compound & space group & case & functional & result & observed \\
\hline
triclinic CaPbZr$_2$O$_6$ & P1, No. 1 & (110) surface & r2SCAN meta-GGA & surface energy 1.23 J/m2 & - \\
tetragonal Th$_2$AlH$_4$ & I4/mcm, No. 140 & - & r2SCAN meta-GGA & volume per atom 13.6 Å³/atom & - \\
SrRh2B2 & Fddd & - & r2SCAN meta-GGA & density 6.93 g/cm³; decomposition energy (negative if stable) -39 meV atom⁻¹; crystal binding energy relative to isolated atoms 5.64 eV per atom; density of states at the Fermi level 0.18 per eV per atom & - \\
monoclinic Hf$_4$CuSi$_4$ & C2/m, No. 12 & (20$\bar{1}$) surface & r2SCAN meta-GGA & workfunction 4.34 eV & - \\
orthorhombic CaTa$_2$O$_6$ (calcium metatantalate) & Pnma, No. 62 & - & r2SCAN meta-GGA & volume per atom 12.4 Å³/atom & volume = 12.41 Å³/atom (diffraction) \\
triclinic BiZn$_2$VO$_6$ & P$\bar{1}$, No. 2 & - & r²SCAN+rVV10 & ΔE$_f$ -1.96 eV per atom & - \\
trigonal Ti$_2$V$_4$O$_9$ & P$\bar{3}$c1, No. 165 & - & r²SCAN+U, with HSE06's ε∞ & highest Γ-point phonon frequency including LO–TO splitting 726 cm^-1 & - \\
orthorhombic BaPd$_2$Ge & Pmmn, No. 59 & - & r²SCAN+rVV10, from the Fermi surface & mean free-carrier plasma frequency ω$_{pl}$ 3.83 eV & - \\
DyTiSbO6 & Pna21 & (310) surface & r2SCAN meta-GGA & surface energy 1.31 J/m2 & - \\
orthorhombic Mn$_3$Pt$_5$ & Cmmm, No. 65 & - & r2SCAN meta-GGA & modulus of elasticity in shear 90 GPa; Young's modulus E 235 GPa & - \\
orthorhombic AgZnGaS$_3$ & C222, No. 21 & temperature: 300, bands: hse06, carriers: holes, doping: 19 & r²SCAN's bands fitted to HSE06's (with spin-orbit coupling) & SOC-included HSE06 gap of the input bands 2.07 eV & - \\
NaAu3O4 & P21/c & - & HSE06 hybrid DFT & theoretical energy band gap 1.24 eV & - \\
monoclinic CaLaMnSbO$_6$ & Pc, No. 7 & - & r2SCAN meta-GGA & K$_0$ 149 GPa & - \\
AlSb & F-43m & - & r2SCAN meta-GGA & static dielectric constant ε$_0$ 11.5 & static permittivity = 11 (zincblende) \\
Ho3Pt4 & R-3 & - & r2SCAN meta-GGA & density 15.13 g/cm³; decomposition energy (negative if stable) -9 meV atom⁻¹; density of states at the Fermi level 0.33 per eV per atom & - \\
orthorhombic Na$_3$MoO$_4$ & Pmn2$_1$, No. 31 & - & Boltzmann equation in r²SCAN+U & relative contribution of phonon coherences to the lattice thermal conductivity at room temperature (BTE, r2SCAN+U) 12.96 %; mode-averaged phonon linewidth normalized by frequency at room temperature in r2SCAN with a Hubbard U correction 3.3 % & - \\